{"formula": "C2Hf3N3SiZr3(010) surface", "sg": "Cm", "case": "15.0 Å film", "xc": "PET-OMAD-S (machine-learned potential)", "specific surface energy [J/m^2]": 3.21}
{"formula": "alpha-quartz O2Si(0001) surface", "case": "9.2 Å film", "xc": "GGA-PBE", "specific surface energy [J/m^2]": 2.17, "experimental value": "O2Si (quartz, P3121): mean surface energy = 0.78 J/m² (powder)"}
{"formula": "beta-Li2O4S(001) surface", "case": "7.9 Å film", "xc": "HSE06@PBE", "IP [eV]": 8.29}
{"formula": "body-centered cubic K(110) surface", "case": "11.1 Å film", "xc": "GGA-PBE", "calculated bandgap [eV]": 0.00, "experimental value": "bulk K (bcc, Im-3m): band gap = 0 eV (a metal, no gap)"}
{"formula": "CrNaSe2(11-20) surface", "sg": "R-3m", "case": "5.6 Å film", "xc": "GGA-PBEsol", "specific surface energy [J/m^2]": 0.77}
{"formula": "SSeTa", "sg": "R3m", "case": "2D slab, 2 layers", "xc": "PBE+D3(BJ)", "mean nearest-neighbour (NN) spacing [Å]": 2.512, "thickness between the outermost atoms [Å]": 9.399, "average interlayer distance d [Å]": 6.147}
{"formula": "Ga2AlN3", "sg": "P3m1", "xc": "HSE", "calculated largest eigenvalue gap in the neighborhood of the Fermi level [eV]": 3.445, "calculated occupied-unoccupied gap [eV]": 3.445, "experimental value": "Ga2AlN3 (alloy, P63mc): band gap = 4.09 eV (film, photoluminescence peak)"}
{"formula": "SSeW", "sg": "P-3m1", "case": "2D slab, 1 layer", "xc": "GGA-PBEsol", "remark": "doubtful", "electron effective mass m* [mₑ]": 0.60}
{"formula": "Mo2S3Se", "sg": "Pmn21", "xc": "rSCAN", "calculated largest eigenvalue gap in the neighborhood of the Fermi level [eV]": 0.845, "calculated occupied-unoccupied gap [eV]": 0.845, "experimental value": "Mo2S3Se (alloy, P63/mmc): optical gap = 1.79 eV (1 layer, photoluminescence)"}
{"formula": "Pb2SSe(110) surface", "sg": "P4mm", "case": "18.4 Å film", "xc": "r²SCAN", "specific surface energy [J/m^2]": 0.21}
{"formula": "Pd", "sg": "Fm-3m", "case": "Ag substituting for Pd, 1 in 27", "xc": "RPBE", "remark": "doubtful: it includes the strain energy of another functional's geometry", "energy of substitution [eV]": -0.10}
{"formula": "Cu2GaAlO4", "sg": "C2/m", "case": "under +2.4% of biaxial strain in the (10-10) plane", "xc": "HSE06+D3(BJ)-ATM", "calculated largest eigenvalue gap in the neighborhood of the Fermi level [eV]": 2.601, "calculated occupied-unoccupied gap [eV]": 2.601, "experimental value": "unstrained CuAl0.5Ga0.5O2 (alloy, R-3m): band gap = 2.84 eV (optical absorption)"}
{"formula": "Hf3P2S3", "sg": "P-62m", "xc": "PET-OMat-S (machine-learned potential)", "formation energy per atom [eV per atom]": -1.13}
{"formula": "Cl8MgMnZn2", "case": "2D slab", "xc": "GGA-PBEsol", "maximum spin magnetic moment on a single atom [μB]": 4.376}
{"formula": "C2SiSn", "sg": "I-42d", "xc": "rev-vdW-DF2", "remark": "doubtful: it includes the strain energy of another functional's geometry", "formation energy per atom [eV per atom]": 0.32}
{"formula": "Bi3Lu3NiPt2", "sg": "Imm2", "xc": "PET-OMat-S+D3(BJ) (machine-learned potential)", "bulk modulus K [GPa]": 102}
{"formula": "As5Ga3In2(100) surface", "sg": "I-4m2", "case": "6.2 Å film", "xc": "GGA-PBE", "remark": "doubtful: the gap is so narrow that the bands may be crossed or inverted", "calculated Eg (direct) [eV]": 0.715, "experimental value": "Ga0.6In0.4As (alloy, F-43m): band gap = 0.9 eV (polycrystal, direct, n-type, extrapolated to 0 K, optical absorption)"}
{"formula": "Y3BiO4Se2", "sg": "Amm2", "xc": "TPSS", "remark": "doubtful: it includes the strain energy of another functional's geometry", "formation energy per atom [eV per atom]": -2.66}
{"formula": "AlNi", "sg": "P4/mmm", "case": "substitutional Fe on the Ni site (FeNi), under -1% of biaxial strain in the (001) plane, 1 in 16", "xc": "GGA-PBE", "electronic DOS in a window of about ±0.4 eV centered on the Fermi energy [states/eV per atom]": 0.469}
{"formula": "TiMoAl6", "sg": "C2/m", "case": "(010) surface, 7.6 Å film", "xc": "GGA-PBE", "specific surface energy [J/m^2]": 1.82}
{"formula": "AlB5N6", "sg": "R3", "xc": "PBE0@PBE", "calculated largest eigenvalue gap in the neighborhood of the Fermi level [eV]": 7.269, "calculated occupied-unoccupied gap [eV]": 7.269}
{"formula": "HfNi2Si2", "sg": "I4/mmm", "case": "Au substituting for Ni, 1 in 10", "xc": "GGA-PBE", "electronic DOS in a window of about ±0.4 eV centered on the Fermi energy [states/eV per atom]": 0.485}
{"formula": "D023 ZrAl3", "sg": "I4/mmm", "case": "Hg substituting for Al (site 3 of 3), 8.33% Hg", "xc": "LAK", "electronic DOS in a window of about ±0.4 eV centered on the Fermi energy [states/eV per atom]": 0.270}
{"formula": "vacancy-ordered double perovskite Cl6Cs2Sn(111) surface", "case": "6.0 Å film", "xc": "GGA-PBEsol", "IP [eV]": 6.85}
{"formula": "SnSi3CGe3", "sg": "Pmm2", "case": "Bi substituting for Sn, 1 in 4", "xc": "GFN1-xTB (tight binding)", "electronic DOS in a window of about ±0.4 eV centered on the Fermi energy [states/eV per atom]": 0.137}
{"formula": "O8Si3Sn", "sg": "C2", "xc": "r²SCAN", "cell volume per atom [Å³ per atom]": 15.2}
{"formula": "InN3Ti2", "sg": "P-3m1", "case": "neutral In-on-Ti antisite defect (InTi), 24-atom cell", "xc": "GGA-PBE", "electronic DOS in a window of about ±0.4 eV centered on the Fermi energy [states/eV per atom]": 0.277}
{"formula": "CsCl-type BeCo", "xc": "PET-OMat-S (machine-learned potential)", "cell volume per atom [Å³ per atom]": 8.7, "experimental value": "volume = 8.85 Å³/atom (diffraction)"}
{"formula": "Al3PAsSb", "sg": "Cm", "case": "Ge substituting for Sb, 1 in 6", "xc": "GGA-PBEsol", "a [Å]": 13.51, "unit cell dimension b [Å]": 3.992, "cell parameter along the c axis [Å]": 5.807, "average distance from the dopant site to its 4 nearest neighbors [Å]": 2.481, "relative change in mean atomic volume [%]": -1.264}
{"formula": "β-FeP4(001) surface", "case": "13.7 Å film", "xc": "DFT-LDA", "remark": "doubtful: it includes the strain energy of another functional's geometry", "specific surface energy [J/m^2]": 1.15}
{"formula": "S3SeSn2", "sg": "Pm", "case": "2D slab, 1 layer", "xc": "PBE+D3", "remark": "doubtful", "electron affinity χ [eV]": 5.34}
{"formula": "Br2GaNiS2", "case": "2D slab", "xc": "HSE", "remark": "doubtful: a missing or small moment may come from starting with too little spin, or none", "maximum spin magnetic moment on a single atom [μB]": 0.001}